Calculations on SrSc2FeO6 in R-3 with HSEsol yield a magnetic moment of 0.20 μB/atom.

With rev-vdW-DF2, we obtain for trigonal Ba3SrGe2O6 in P-3m1, no. 164 a hole mass (harmonic mean over directions) of 0.965 m_e.

With HSE, we obtain for rhombohedral CdZn4S2Se3 in R3m, no. 160 a formation energy of -0.85 eV/atom.

Calculations on trigonal NbVI6 in P-31m, no. 162 (under uniaxial strain of +1.5% in the [11-20] direction, other dimensions fixed) with LDA yield a computed band gap of 0.00 eV.

Calculations on cubic TaCoSi in F-43m, no. 216 (at the lattice parameters of WCoSi) with r²SCAN yield a computed band gap of 1.46 eV.

With GGA-PBEsol, we obtain for tetragonal Ba5AuZn4 in P4/mmm, no. 123 (under uniaxial strain of +1.5% in the [100] direction, other dimensions fixed) a computed band gap of 0.00 eV.

Calculations on monoclinic Pd4Ag5 in C2/m, no. 12 with LDA yield a formation energy of -0.05 eV/atom.

With PET-MAD-S 1.6 (machine-learned potential), we obtain for Al3Y3AgCuZn in P-6 a formation energy of -0.52 eV/atom.

With r²SCAN, we obtain for tetragonal MgTiRh4Zn2 in P4/mmm, no. 123 (P4/mmm ordered phase, 100% dissimilar pairs) a density of states within about 0.4 eV of the Fermi level of 0.382 states/eV per atom.

Calculations on rhombohedral CdZnTe2 in R3m, no. 160 (under biaxial strain of -1% in the (0001) plane) with optB88-vdW yield an energy relative to the unstrained cell of 1.385 meV/atom and a mean in-plane stress, positive in tension of -0.689 GPa.

Calculations on PbCaFeN2 in C2/m with GGA-PBEsol yield a density of states within about 0.2 eV of the Fermi level of 0.436 states/eV per atom, a spin polarisation near the Fermi level of 33.02 % and a largest spin moment on one atom of 1.309 μB.

Calculations on tetragonal CsRbPb2Br6 in P4/mmm, no. 123 with MACE-MPA-0+D3(BJ) (machine-learned potential) yield a lowest optical phonon at the zone centre (negative if imaginary) of -35.18 cm⁻¹.

Calculations on cubic Ta7Ir in Pm-3, no. 200 with HSE yield a density of states within about 0.2 eV of the Fermi level of 0.532 states/eV per atom.

Calculations on PbSi5Se8 in C2/m with r2SCAN+rVV10 yield a density of states within about 0.4 eV of the Fermi level of 0.258 states/eV per atom.

With SCAN0, we obtain for monoclinic H2MgF4 in C2/m, no. 12 a computed band gap of 10.03 eV.

With GGA-PBEsol, we obtain for tetragonal W5P4 in I4/m, no. 87 a volume of 15.5 Å³/atom.

With HSE, we obtain for trigonal SrNa2S2 in P-3m1, no. 164 (at the lattice parameters of SrAg2S2) a computed smallest direct gap of 4.372 eV.

Calculations on orthorhombic PbH3BrClF in Pnma, no. 62 (pressurized to 4 GPa) with SOGGA11 yield a computed smallest direct gap of 2.412 eV.

Calculations on monoclinic CaZrP2O8 in C2/m, no. 12 with SevenNet-0 (machine-learned potential) (remark: without LO-TO splitting) yield a highest zone-center phonon of 1150 cm-1.

Calculations on trigonal BaSrZn6In in P-3m1, no. 164 (P-3m1 ordered phase, 100% dissimilar pairs) with r²SCAN yield a volume of 22.0 Å³/atom.

Calculations on trigonal InScAl2N4 in P3m1, no. 156 (at the lattice parameters of InGaAl2N4) with GGA-PBEsol yield a static dielectric constant of 10.5.

Calculations on tetragonal Au2Ag2Ga in P4/mbm, no. 127 (uniaxial [110] strain of -2%) with r²SCAN yield a density of states within about 0.2 eV of the Fermi level of 0.298 states/eV per atom and a uniaxial stress, positive in tension of -1.515 GPa.

With RS-DDH, we obtain for monoclinic zirconium molybdate in C2/m, no. 12 (uniaxial [001] strain of -0.8%) a computed band gap of 4.84 eV.

Calculations on monoclinic Si2C3 in C2/m, no. 12 with HSE yield a computed band gap of 1.89 eV.

With LDA, we obtain for monoclinic Al2Ga2N2PAs in Pm, no. 6 a density of states within about 0.4 eV of the Fermi level of 0.093 states/eV per atom.

With SevenNet-0 (machine-learned potential), we obtain for rhombohedral Nb4W2RuCu in R-3m, no. 166 a bulk modulus of 202 GPa.

With SevenNet-l3i5 (machine-learned potential), we obtain for orthorhombic MgLa2Co2 in Cmmm, no. 65 (uniaxial [001] strain of -1.2%) a volume of 23.5 Å³/atom.

With r²SCAN, we obtain for tetragonal ZrIr6Al in P4/mmm, no. 123 (uniaxial [001] strain of -2%) a density of states within about 0.2 eV of the Fermi level of 0.752 states/eV per atom, an energy relative to the unstrained cell of 4.168 meV/atom and a uniaxial stress, positive in tension of -4.635 GPa.

In the lab, unstrained TiRuSi (Ima2) shows a volume of 14.16 Å³/atom (diffraction). With PET-MAD-S 1.6 (machine-learned potential), we obtain for TiRuSi in Pnma (-2% uniaxial strain along [010]) a volume of 14.3 Å³/atom.

Experiment gives unstrained CuGaS2 (I-42d) a volume of 18.75 Å³/atom (diffraction). Calculations on chalcopyrite copper gallium sulfide in I-42d, no. 122 (under biaxial strain of -3.6% in the (110) plane) with HSE yield a volume of 18.1 Å³/atom.

Calculations on hexagonal CsRbNiC2 in P-6m2, no. 187 with GGA-PBEsol yield a shear modulus (Hill average) of 14.48 GPa, a Young's modulus (Hill average) of 38.20 GPa and a Poisson's ratio (Hill average) of 0.319.

Calculations on hexagonal VNiGe in P-62m, no. 189 with BEEF-vdW (remark: doubtful: it includes the strain energy of another functional's geometry) yield an energy relative to the Pnma structure of 13.46 meV/atom.